{"formula": "SrMg2P2", "sg": "P-3m1, no. 164", "xc": "SOGGA", "formation energy from the elements [eV per atom]": -0.91}
{"formula": "CrB-type ScSi", "sg": "Cmcm, no. 63", "case": "P = 5 GPa", "xc": "DFT-PBEsol", "remark": "without LO-TO splitting", "highest phonon wavenumber at q = 0 (without LO–TO splitting) [cm^-1]": 426}
{"formula": "InAlBP3", "sg": "Cm, no. 8", "xc": "RPA@r²SCAN", "formation energy from the elements [eV per atom]": -0.35}
{"formula": "Zr2TaCN", "sg": "C2, no. 5", "xc": "HSE12s", "calculated E_gap [eV]": 0.00}
{"formula": "CaSe3", "sg": "Pc", "xc": "MS-PBEl", "V/N [Å³/atom]": 27.3}
{"formula": "TaH", "sg": "Cccm, no. 66", "xc": "r²SCAN+rVV10", "density of electronic states g(E) within roughly 0.2 eV on either side of the Fermi level [states/eV per atom]": 0.215, "mean magnitude of the group velocity on the Fermi surface [10⁵ m/s]": 6.976}
{"formula": "FeAl", "sg": "Imma", "case": "at 6 GPa", "xc": "DFT-PBEsol", "remark": "doubtful: the cells may differ in a second way, such as a distortion that only some of them made, so their differences needn't come from the stated change", "spin polarization near the Fermi level [%]": -9.06}
{"formula": "In2Ga5Sb4As3", "sg": "Cm", "xc": "PET-OMAD-S (machine-learned potential)", "V/N [Å³/atom]": 27.5}
{"formula": "ThOHCl", "sg": "R-3m, no. 166", "xc": "r²SCAN+D4", "formation energy from the elements [eV per atom]": -2.62}
{"formula": "TaB", "sg": "Cmcm", "case": "+1.6% biaxial strain in the (001) plane", "xc": "HSEsol", "remark": "without LO-TO splitting", "highest phonon wavenumber at q = 0 (without LO–TO splitting) [cm^-1]": 649}
{"formula": "ordered Mg0.25Hg0.5Zn0.25Te", "sg": "P3m1, no. 156", "case": "lattice fixed to that of CdHg2ZnTe4", "xc": "DFT-HSE06", "calculated smallest valence-to-conduction band gap at the same k-point [eV]": 0.819}
{"formula": "InB3P2Sb2", "sg": "C2, no. 5", "xc": "AM05", "remark": "doubtful: it includes the strain energy of another functional's geometry", "formation energy from the elements [eV per atom]": 0.21}
{"formula": "CaZrO3", "sg": "R-3c, no. 167", "xc": "DFT-r2SCAN", "m_e* [m_0]": 0.74}
{"formula": "PtSiGe", "sg": "Pmn2_1, no. 31", "xc": "DFT-r2SCAN", "cell length a [Å]": 2.889, "unit cell dimension b [Å]": 5.695, "c-axis lattice parameter [Å]": 6.136, "crystallographic density D_x [g/cm3]": 9.731, "average nearest-neighbor distance [Å]": 2.425}
{"formula": "CoCu5", "sg": "C2/m, no. 12", "xc": "DFT-r2SCAN", "total magnetic moment per atom [μ_B/atom]": 0.31}
{"formula": "In2Al2PSb3", "sg": "R3m", "xc": "optB86b-vdW", "density of electronic states g(E) within roughly 0.2 eV on either side of the Fermi level [states/eV per atom]": 0.050}
{"formula": "Sc4AgAl3", "sg": "I4/mmm, no. 139", "xc": "HISS", "V/N [Å³/atom]": 19.6}
{"formula": "Sr2HfS4", "sg": "I4/mmm, no. 139", "xc": "optPBE-vdW", "bulk modulus K [GPa]": 63}
{"formula": "Al2Se3", "sg": "R-3, no. 148", "xc": "PET-OMAD-S+D3(BJ) (machine-learned potential)", "V/N [Å³/atom]": 19.8, "observed": "Al2Se3 (Cc): volume = 24.63 Å³/atom (diffraction)"}
{"formula": "La2CdSi", "sg": "Pmmm, no. 47", "xc": "DFT-r2SCAN", "density of electronic states g(E) within roughly 0.2 eV on either side of the Fermi level [states/eV per atom]": 0.694, "direction-averaged ω_p [eV]": 3.100, "bulk resistivity × MFP, directional mean [10⁻¹⁶ Ω m²]": 24.16}
{"formula": "wurtzite AlAs", "sg": "P63mc", "xc": "DFT-PBEsol", "energy relative to zinc blende [meV atom⁻¹]": 5.16}
{"formula": "Sr3PbSe4", "sg": "Pmmm, no. 47", "xc": "r²SCAN+rVV10", "remark": "doubtful: it includes the strain energy of another functional's geometry", "formation energy from the elements [eV per atom]": -1.96}
{"formula": "Au3Sn6BiSb2", "sg": "C2/m, no. 12", "case": "[001] axis strained uniaxially by +0.75%", "xc": "DFT-HSE06", "density of electronic states g(E) within roughly 0.4 eV on either side of the Fermi level [states/eV per atom]": 0.399, "E_strain [meV atom⁻¹]": 0.240, "uniaxial stress σ (positive in tension) [GPa]": 0.260}
{"formula": "hexagonal-diamond Ge", "sg": "P63/mmc", "case": "+1.2% biaxial strain in the (11-20) plane", "xc": "GFN1-xTB (tight binding)", "V/N [Å³/atom]": 24.7, "observed": "unstrained Ge (Fd-3m): volume = 22.63 Å³/atom (diffraction)"}